HSE predicts that zincblende gallium mononitride has a computed widest gap near the Fermi level of 3.043 eV and a computed gap between filled and empty levels of 3.043 eV. In the lab, it shows a band gap of 3.3 eV (cubic).

GGA-PBEsol gives Ir substituting for Mg (4-fold site) in Mg2SiO4 (Cmc21) (1 in 12) (remark: doubtful) a computed widest gap near the Fermi level of 1.258 eV. In experiments on undoped Mg2SiO4 (forsterite, olivine, Pnma), the band gap is 8.8 eV (approximate).

r²SCAN predicts that Cu$_2$SiTe$_3$ (Cc, monoclinic) has a computed widest gap near the Fermi level of 0.405 eV and a computed gap between filled and empty levels of 0.405 eV.

HSE predicts that In substituting for Zn in chalcopyrite ZnSnP2 (I-42d) (10% In) has a computed widest gap near the Fermi level of 1.512 eV and a computed gap between filled and empty levels of 0.000 eV. Experimentally, undoped ZnSnP2 (I-42d) has a band gap of 1.66 eV.

r²SCAN gives rhombohedral Al$_3$NdB$_4$O$_{12}$ (remark: doubtful) a computed widest gap near the Fermi level of 2.292 eV and a computed gap between filled and empty levels of 2.292 eV.

DD-r²SCANH gives Ga substituting for Ag in AgAlS2 (P3m1) (1 in 9) a computed widest gap near the Fermi level of 2.512 eV and a computed gap between filled and empty levels of 2.512 eV. When undoped AgAlS2 (I-42d) is measured, the band gap is 3.13 eV (single crystal, room-temperature gap).

EV93 predicts that the neutral Mg vacancy in ZnMgSiO$_4$ (Pmc2$_1$, orthorhombic) (simulation box of 28 atoms) has a computed widest gap near the Fermi level of 3.846 eV and a computed gap between filled and empty levels of 0.000 eV.

HSE06+D3(BJ) gives TiP$_2$S$_6$ (R3, rhombohedral) a computed widest gap near the Fermi level of 2.136 eV and a computed gap between filled and empty levels of 2.136 eV.

vdW-DF3-opt1 gives Se-site Cl in a sheet of HfSe$_2$ (hafnium(IV) selenide) (1-in-32 replacement) a computed widest gap near the Fermi level of 0.752 eV and a computed gap between filled and empty levels of 0.000 eV.

optB86b-vdW gives Te substituting for S (next to 3 Cd and 1 Zn) in Cd7ZnS2Se6 (Pm) (1 in 4) a computed widest gap near the Fermi level of 0.439 eV and a computed gap between filled and empty levels of 0.439 eV.

HSE predicts that the neutral O vacancy (site 3 of 8) in ordered Mg$_{0.625}$Zn$_{0.375}$O (Pm, monoclinic) (simulation box of 32 atoms) has a computed widest gap near the Fermi level of 2.760 eV and a computed gap between filled and empty levels of 2.760 eV.

CAM-B3LYP gives a neutral Mg interstitial in MgZn7SSe7 (Cm) (32-atom cell) (remark: doubtful) a computed widest gap near the Fermi level of 3.522 eV.